Computed values

Measurements on unstrained Ni3S4 (Fd-3m) find a volume of 16.05 Å³/atom (diffraction). When Ni3S4 [Fd-3m] (-2.4% (001) biaxial strain) is calculated with SevenNet-l3i5 (machine-learned potential), the average volume per atom is 15 A^3/atom.
When zinc-blende AlP [F-43m] (-2.4% biaxial strain in the (110) plane) is calculated with GFN1-xTB (tight binding), the lowest zone-centre optic mode frequency (negative when imaginary) is 378.3 1/cm.